Calculated properties

compound, space group, system, experiment, functional, remark, result
2H-MoTe2, -, "selenium-on-tellurium substitution, 2.78% Se-doped", "undoped MoTe2 (2H, P63/mmc): band gap 0.88 eV (300 K, infrared measurement at ambient conditions)", RS-DDH, -, calculated widest gap near the Fermi level 1.072 eV; calculated gap between filled and empty levels 1.072 eV
HgGeSe(11-20) surface, P3m1, 3.9 Å thick layer, -, r²SCAN, -, electron affinity 3.78 eV
Co2PtNi3(010) surface, Amm2, 3.9 Å thick layer, -, HSEsol, -, calculated band gap 0.00 eV
NaMgSb, P4/nmm, "silver-on-magnesium substitution, substituted fraction x = 1/16", -, r2SCAN+SOC, doubtful: it includes the strain energy of another functional's geometry, substitution energy 1.30 eV
ZrV3C4(11-20) surface, R-3m, 4.5 Å thick layer, -, r²SCAN, -, work function 4.04 eV
YNi11Si, C2/m, "neutral nitrogen interstitial, supercell of 26 atoms", -, HSE06, -, density of states within about 0.4 eV of the Fermi level 0.274 states/eV per atom; spin polarisation near the Fermi level -11.87 %; net spin moment of the cell 14.78 μB; largest spin moment on one atom 1.029 μB
Si2CGe, Pmc21, "neutral germanium antisite on the silicon site (site 3 of 4), supercell of 32 atoms", -, PBEsol, -, density of states within about 0.4 eV of the Fermi level 0.126 states/eV per atom
ZrOsFeSn, P-43m, -, -, HSE06, -, formation energy -0.14 eV/atom
SrYPt2P2, P-3m1, -, -, PBEsol, -, density of states within about 0.2 eV of the Fermi level 0.232 states/eV per atom; shear modulus (Hill average) 48.28 GPa; Young's modulus (Hill average) 126.6 GPa; elastic constant C11 225.6 GPa; elastic constant C12 128.2 GPa; elastic constant C13 58.11 GPa
delafossite AgAlO2, R-3m, "tungsten-on-aluminum substitution, substituted fraction x = 1/7", "undoped AgAlO2 (3-layer polytype, R-3m): band gap 3.2 eV (powder, diffuse reflectance)", r²SCAN, -, calculated widest gap near the Fermi level 1.100 eV; calculated gap between filled and empty levels 0.000 eV
wurtzite-stannite MgCu2SiSe4, -, "chlorine-on-selenium substitution (site 1 of 3), substituted fraction x = 1/16", -, vdW-DF-cx, doubtful: it includes the strain energy of another functional's geometry, substitution energy 0.41 eV
L21 ZrCu2In(110) surface, -, 9.0 Å thick layer, -, SG4, -, density of states within about 0.2 eV of the Fermi level 0.507 states/eV per atom
La5Ag4Al, P4/mmm, "(110) surface, 10.6 Å film", -, HSE06, -, calculated band gap 0.00 eV
SrHOI, P63mc, -, -, r2SCAN+D4, -, formation energy -2.12 eV/atom
ScBr2I, C2/m, "yttrium-on-scandium substitution, substituted fraction x = 1/8", -, r2SCAN+D3(BJ), -, lattice constant a 6.757 Å; lattice constant b 12.28 Å; lattice constant c 6.789 Å; mean distance from the doped site to its 6 nearest neighbours 2.858 Å; change in volume per atom 1.750 %
Lu2Au2In, P4/mbm, "cadmium-on-gold substitution, substituted fraction x = 1/12", -, PBEsol, -, substitution energy 1.23 eV